Computed values

NbTaNa2O6 in Fm-3m by DFT (PBEsol) -> K0 201 GPa
Cd3ZnS4 in P-43m, neutral Cd vacancy, 32-atom cell by r2SCAN meta-GGA (remark: doubtful: the moment doesn't fit the electron count, so bands are partly filled on this k-mesh) -> total spin magnetic moment of the cell 0.917 Bohr magnetons, largest atomic spin magnetic moment 0.119 Bohr magnetons
MoCrCN(11-20) slab in P3m1, 8.4 Å film by DFT-LDA (remark: doubtful: it includes the strain energy of another functional's geometry) -> surface energy σ 2.88 J/m^2
MgZn2CdO4 in Pm by r2SCAN meta-GGA -> average distance between Zn and its 4 nearest neighbours 1.999 Å, average distance between Cd and its 4 nearest neighbours 2.175 Å
SnLiSb(100) slab in Cmc21, 4.3 Å film by PET-OMat-S (machine-learned potential) -> surface energy σ 0.33 J/m^2
Al2InP3(100) slab in Cmc21, 17.9 Å film by PBE+D3(BJ) (remark: doubtful: it includes the strain energy of another functional's geometry) -> surface energy σ 1.02 J/m^2
Al6CuPt2 in I4/mmm by r2SCAN meta-GGA -> volume per atom 16.7 Å³/atom
PtNiCo2B2 in Fmm2 by DFT (PBEsol) -> largest atomic spin magnetic moment 0.719 Bohr magnetons, ΔE_mix vs. Fmmm CoNiB and Fmmm CoPtB -31.19 meV per atom
Bi2SrO4, two-dimensional structure by HSEsol -> E_vac − E_CBM 1.79 eV
NbTa2Si6(001) slab in C222, 19.8 Å film by rev-vdW-DF2 -> work function 4.56 eV
InGaAs2 in P3m1, (11-20) surface, 10.3 Å film by BLYP -> E_vac − E_CBM 3.71 eV
CaBa2B2O6 in C2/m by DFT (PBEsol) -> lattice parameter along the a axis 9.647 Å, b-axis length 5.423 Å, cell parameter along the c axis 6.603 Å, theoretical density 4.787 g cm⁻³, mean nearest-neighbor separation 1.720 Å, lattice angle β of the conventional cell 119.7 degrees; vs measured: a = 9.636, b = 5.432, c = 6.635 Å (crystal structure determination by diffraction, on the paper's own axes)
NiCoHfSi2 in I-4m2, Cu-on-Si substitution, 1 in 10 by DFT (PBEsol) (remark: doubtful) -> total spin magnetic moment of the cell 0.000 Bohr magnetons
Ta2YLaO8 in P2 by WC (remark: doubtful: it includes the strain energy of another functional's geometry) -> ΔEf -3.30 eV per atom
Au2BaO4 in I41/a, neutral Ba vacancy defect, 28-atom cell by DFT-LDA -> mean outward NN displacement Δr around the defect 0.061 Å, maximum change in position of a host atom 0.144 Å
TiWC in P3m1, (11-20) surface, 4.5 Å film by DFT (PBE) -> calculated bandgap 0.00 eV
Pd2SrAs2(100) slab in P4/nmm, 8.8 Å film by PET-OMAD-S (machine-learned potential) -> surface energy σ 0.75 J/m^2
Ga3AlIn2N6 in P1 by DFT (PBEsol) -> average distance between Ga and its 4 nearest neighbours 1.951 Å
HfSnO4 in Pmn21, In substituting for Sn, 1 in 4 by SevenNet-0 (machine-learned potential) -> substitution energy E_sub 1.56 eV
iron palladium in P-6m2 by MACE-MPA-0 (machine-learned potential) (remark: without LO-TO splitting) -> highest-frequency Γ mode without LO–TO splitting 227 cm-1
GaIn2P3 in P3m1 by r2SCAN meta-GGA -> calculated maximum gap around the Fermi energy 0.813 eV, calculated electronic gap between occupied and empty levels 0.813 eV
Nb4Zr8CN11 in P-3m1 by rSCAN -> density of electronic states g(E) within roughly 0.4 eV on either side of the Fermi level 0.343 states/eV per atom
SnZrHfSe6, neutral Hf antisite on the Zr site in a sheet, 36-atom cell by DFT (PBE) -> ionization potential (IP) 5.81 eV
In2Al2Se5S in C2 by DFT (PBEsol) -> theoretical density 5.309 g cm⁻³, mean nearest-neighbor separation 2.538 Å, lattice parameter along the a axis 11.45 Å, b-axis length 6.596 Å, cell parameter along the c axis 6.992 Å, lattice angle β of the conventional cell 122.7 degrees
SnCdS3 in R-3, Bi-on-Cd substitution, 1 in 6 by SCAN -> calculated maximum gap around the Fermi energy 0.858 eV, calculated electronic gap between occupied and empty levels 0.000 eV
ZrO2, (100) film, about 10 Å thick, with Se for the outermost O by DFT (PBEsol) -> ionization potential (IP) 5.69 eV
Ti in Fm-3m, (001) surface, 18.3 Å film by spline MEAM (force field) -> surface energy σ 1.51 J/m^2; vs measured: Ti (P63/mmc): mean surface energy = 1.7 J/m²
Mg2STe in Cm, Cl-on-Te substitution, under +2.4% of biaxial strain in the (11-20) plane (on the ordered crystal's own axes), 1 in 8 by MACE-MPA-0 (machine-learned potential) -> substitution energy E_sub -1.07 eV
CuCo in P-3m1 by SevenNet-l3i5 (machine-learned potential) (remark: without LO-TO splitting) -> highest-frequency Γ mode without LO–TO splitting 355 cm-1
BiSbS3 in R3m, two-dimensional structure, 3 layers by HSE06@PBE -> calculated bandgap 0.96 eV
BiSbSeTe2 in R3m, two-dimensional structure, 2 layers by PBE+D3 (remark: doubtful) -> ionization potential (IP) 4.63 eV
hafnium silicate(110) slab in I41/amd, 7.0 Å film by HSE06@PBE -> ionization potential (IP) 9.12 eV